{"compound": "SrTa2S5O", "space_group": "Cm", "system": "+1% strain applied along the [001] axis", "method": "SevenNet-l3i5 (machine-learned potential)", "average volume per atom [Å³ per atom]": 23}
{"compound": "Mg3BN3", "space_group": "P4/mmm", "system": "+2% uniaxial strain along [001]", "method": "hybrid DFT (HSE06)", "computed energy band gap [eV]": 1.5}
{"compound": "Ca3AlO", "space_group": "Pm-3m", "system": "at the lattice parameters of Ca3InO", "method": "DFT (LDA)", "computed energy band gap [eV]": 0.0}
{"compound": "Au2SnS3", "space_group": "Cc", "method": "evGW@r2SCAN", "computed Eg^dir [eV]": 1.361}
{"compound": "stannite copper cadmium tin selenide", "space_group": "I-42m", "method": "PET-OMAD-S (machine-learned potential)", "stiffness matrix element C44 [GPa]": 28.10, "νH": 0.351, "aggregate compressional wave velocity VP [km s⁻¹]": 3.846, "aggregate shear-wave velocity VS [km s⁻¹]": 1.841, "Debye temperature ΘD from the average sound velocity [K]": 213.7}
{"compound": "NbSn3S2Se6", "space_group": "P3m1", "method": "HSE06+D3(BJ)", "average DOS within approximately ±0.4 eV of the Fermi level [states/eV per atom]": 0.318}
{"compound": "Ag2CdSiS4", "space_group": "Pmn2_1", "system": "under biaxial strain of +1.6% in the (010) plane", "method": "DFT (r2SCAN)", "remark": "without LO-TO splitting", "highest Γ-point phonon frequency [cm⁻¹]": 514}
{"compound": "Zr5NbC2N4", "space_group": "P-6m2", "method": "PET-OMAD-S (machine-learned potential)", "G_VRH [GPa]": 141.4, "Young's modulus E in the Hill approximation [GPa]": 350.9, "stiffness matrix element C11 [GPa]": 425.5, "stiffness matrix element C12 [GPa]": 140.4, "stiffness matrix element C13 [GPa]": 105.6, "stiffness matrix element C33 [GPa]": 478.1}
{"compound": "Mg4Ga2AsPN8", "space_group": "Pm", "method": "PET-MAD-S 1.6 (machine-learned potential)", "heat of formation [eV per atom]": -0.8}
{"compound": "LaYAl2", "space_group": "P4/mmm", "method": "LDA (VWN)", "remark": "doubtful", "Fermi velocity averaged over the Fermi surface [10⁵ m/s]": 4.238}
{"compound": "SrCu2In2", "space_group": "I4/mmm", "system": "at the lattice parameters of SrIr2In2", "method": "DFT (PBEsol)", "electron-phonon resistivity at 300 K [micro-ohm cm]": 12}
{"compound": "RaAuSF", "space_group": "P4/nmm", "method": "HISS", "remark": "without LO-TO splitting", "highest Γ-point phonon frequency [cm⁻¹]": 279}
{"compound": "GaB5P6", "space_group": "P31m", "method": "DFT (PBEsol)", "Vickers hardness predicted by an empirical model [GPa]": 19.49, "aggregate compressional wave velocity VP [km s⁻¹]": 9.785, "aggregate shear-wave velocity VS [km s⁻¹]": 6.194, "Debye temperature ΘD from the average sound velocity [K]": 868.7}
{"compound": "Al2B3N5", "space_group": "R3m", "system": "-2.25% (0001) biaxial strain, out-of-plane dimension fixed", "method": "DD-RSH-CAM", "computed energy band gap [eV]": 4.6}
{"compound": "zirconium germanate (ZrGeO4)", "space_group": "I-4m2", "method": "AK13", "conduction-band effective mass [m₀]": 0.66}
{"compound": "Hg3Se2Te", "space_group": "C2", "method": "PBEsol+SOC", "computed energy band gap [eV]": 0.2}
{"compound": "PbSi4C", "space_group": "Imm2", "system": "-3.6% strain applied along the [010] axis", "method": "DFT (LDA)", "average DOS within approximately ±0.2 eV of the Fermi level [states/eV per atom]": 0.278, "strain energy [meV atom⁻¹]": 10.19, "uniaxial stress σ (positive in tension) [GPa]": -4.957}
{"compound": "CdSnAs2", "space_group": "P-4m2", "method": "Hartree-Fock", "computed Eg^dir [eV]": 5.288, "measured": "CdSnAs2 (I-42d): band gap 0.26 eV"}
{"compound": "Li2MgCl4", "space_group": "Cmmm", "method": "PET-OMat-S (machine-learned potential)", "Debye temperature ΘD from the average sound velocity [K]": 309.0}
{"compound": "BaZrN2", "space_group": "I-42d", "method": "DFT (PBEsol)", "directionally averaged hole effective mass (harmonic mean) [m₀]": 0.896, "G_VRH [GPa]": 27.83, "Young's modulus E in the Hill approximation [GPa]": 75.32, "stiffness matrix element C11 [GPa]": 182.3, "stiffness matrix element C12 [GPa]": 66.92}
{"compound": "Ta2Au3", "space_group": "Fmmm", "method": "r2SCAN+SOC", "average DOS within approximately ±0.4 eV of the Fermi level [states/eV per atom]": 0.611}
{"compound": "B5N4Sb", "space_group": "Imm2", "method": "hybrid DFT (HSE06)", "average DOS within approximately ±0.2 eV of the Fermi level [states/eV per atom]": 0.117}
{"compound": "ScAuGe", "space_group": "P6_3mc", "system": "-0.5% strain applied along the [11-20] axis", "method": "DFT (r2SCAN)", "average DOS within approximately ±0.2 eV of the Fermi level [states/eV per atom]": 0.322, "strain energy [meV atom⁻¹]": 0.182, "uniaxial stress σ (positive in tension) [GPa]": -0.623}
{"compound": "BeCdZn2Te4", "space_group": "R3m", "method": "DFT (PBEsol)", "bulk modulus B [GPa]": 49}